DFT results

crystal & symmetry & system & theory & result & measured \\
\hline
K$_2$Ag$_2$ThS$_4$ (potassium silver thorium sulfide) & No. 12 & +1.6% uniaxial strain parallel to [100] & HSE06 hybrid DFT & calculated smallest direct gap 2.425 eV; E$_{strain}$ 1.389 meV/atom; σ (uniaxial, tension positive) 1.087 GPa & - \\
FrCs3I4 & Cmmm & - & HSEsol & calculated smallest direct gap 4.769 eV; Voigt–Reuss–Hill shear modulus 4.48 GPa; VRH-averaged elastic modulus E 11.71 GPa; Voigt-Reuss-Hill Poisson ratio ν$_{VRH}$ 0.307; polycrystalline P-wave velocity 1.975 km/s; polycrystalline transverse sound velocity 1.043 km/s & - \\
Sc$_4$GaN$_5$ (scandium gallium nitride) & No. 87 & cell parameters taken from Sc$_4$InN$_5$ & MS1 & calculated smallest direct gap 1.839 eV & - \\
Mg$_2$SeTe & No. 123 & shear strain of +1.12% between the [100] and [001] directions & HSE06 hybrid DFT & calculated smallest direct gap 1.615 eV; E$_{strain}$ 0.341 meV/atom; shear stress 0.418 GPa & - \\
Bi2SiO5 & Cmc21 & -1% biaxial strain in the (100) plane & HISS & calculated smallest direct gap 4.750 eV & - \\
Cu$_2$InAlSe$_4$ (copper indium aluminum selenide) & No. 121 & - & PBE0 & calculated smallest direct gap 1.864 eV & - \\
Na$_4$SrAs$_2$ (sodium strontium arsenide) & No. 166 & - & MN15-L & calculated smallest direct gap 0.822 eV & - \\
HfSnS3Se & Cm & on the lattice of HfPtS3Se & HISS & calculated smallest direct gap 2.194 eV & - \\
AgInSe$_2$ (silver indium selenide) & No. 115 & cell parameters taken from AgGaSe$_2$ & HISS & calculated smallest direct gap 1.404 eV & unstrained AgInSe2 (I-42d): band gap 1.2 eV (powder, optical band gap) \\
AgCuCdSnS$_4$ & No. 82 & - & HSE06 hybrid DFT & calculated smallest direct gap 1.109 eV & - \\
Cs$_2$KZrOBr$_5$ & No. 107 & - & r2SCAN+rVV10 & calculated smallest direct gap 3.208 eV & - \\
InGaZnO4 & R3m & - & LDA (VWN) & calculated smallest direct gap 1.189 eV & InGaZnO4 (R-3m): band gap 3.27 eV (powder, optical gap) \\
CdGePSb & No. 24 & - & LC-ωPBE & calculated smallest direct gap 4.696 eV & - \\
CdMg$_3$S$_2$Te$_2$ & No. 6 & - & GLLB-SC & calculated smallest direct gap 2.146 eV & - \\
MgHgZn$_3$Te$_5$ (magnesium mercury zinc telluride) & No. 160 & - & HSE06 hybrid DFT & calculated smallest direct gap 1.319 eV & - \\
In$_3$AlSb$_2$As$_2$ & No. 5 & 0.5 GPa & HSE06 hybrid DFT & calculated smallest direct gap 0.825 eV & - \\